First-principles data

| Compound | Symmetry | System | Method | Remark | Ionization potential [eV] | experiment |
|---|---|---|---|---|---|---|
| HfZr2Se6 | P-31m | 2D slab, thickness 1 layer | PBE0@PBE | - | 6.27 | - |
| hexagonal-diamond Ge | P63/mmc | (10-10) surface, 3.5 Å film, hydrogen-capped | DFT-PBE | - | 4.71 | - |
| YNbO4 (yttrium niobate) | P2/c | (001)-oriented surface, 7.9 Å thick film | DFT-PBEsol | - | 7.21 | - |
| LiI | Fm-3m | (110) surface, 12.8 Å film | HSE06@PBE | - | 6.56 | LiI (Fm-3m): ionisation energy = 7.3 eV (photoemission threshold) |
| In5GaAs6 | Cm | (010)-oriented surface, 6.5 Å thick film | DFT-PBE | - | 4.89 | - |
| ordered Hf0.5Zr0.5O2 | P-421m | (001)-oriented surface, 6.4 Å thick film | DFT-r2SCAN | - | 6.57 | - |
| K2PdO2 | Immm | (010)-oriented surface, 5.3 Å thick film | DFT (LDA) | - | 1.88 | - |
| WMoS2Te2 | Cm | 2D slab, thickness 1 layer | rVV10 | - | 5.17 | - |
| PbAl2HfO6 | P-3m1 | (11-20)-oriented surface, 3.5 Å thick film | DFT-HSE06 | - | 6.04 | - |
| Rh2S3 (rhodium sesquisulfide) | - | (0001)-oriented film, thickness of about 8 Å, with substitution of the outermost Rh by In | DFT-PBE | - | 5.31 | - |
| CdSe (cadmium selenide) | P63/mmc | (11-20)-oriented surface, 8.1 Å thick film | DFT-PBE | - | 5.91 | CdSe (wurtzite, P63mc): ionisation energy = 6.5 eV |
| BiSi2NbO8 | I-4m2 | (100)-oriented surface, 6.8 Å thick film | DFT-PBEsol | - | 6.64 | - |
| SiP | - | sheet | DFT (LDA) | - | 6.05 | - |
| ordered Zr0.5Ti0.5O2 | Pmc21 | (110)-oriented surface, 7.2 Å thick film | RPBE | - | 7.30 | - |
| BaCdPF | P4/nmm | (100)-oriented surface, 6.6 Å thick film | DFT-PBEsol | - | 3.70 | - |
| CdCl2 (cadmium(II) chloride) | R-3m | 2D slab, 4-layer-thick film | DFT-r2SCAN | - | 8.33 | - |
| GeSe (germanium monoselenide) | - | neutral vacancy on the selenium sublattice (V_Se) in a sheet, 36-atom simulation cell | DFT-PBEsol | - | 4.54 | - |
| ordered GaTe0.5Se0.5 | P63mc | 2D slab, 4-layer-thick film | HSE06@PBE | doubtful | 5.72 | - |
| antifluorite magnesium germanide | Fm-3m | (111)-oriented surface, 14.7 Å thick film | DFT-r2SCAN | - | 3.32 | - |
| AlSb | F-43m | (110) surface, 8.7 Å film | TPSS | - | 4.91 | ionisation energy = 5.22 eV ((110) face) |
| Pb3GeSSe2Te | - | 2D slab | HSE06@PBE | doubtful | 4.87 | - |
| BiSbTe3 | R3m | 2D slab, 3-layer-thick film | DFT (LDA) | doubtful | 5.06 | - |
| CdI2 (cadmium(II) iodide) | R3m | 2D slab, thickness 1 layer | HSE06+D3(BJ) | - | 6.96 | - |
| In2AlP3 | Cc | (010) surface, 7.0 Å film | r2SCAN+D3(BJ) | - | 5.59 | - |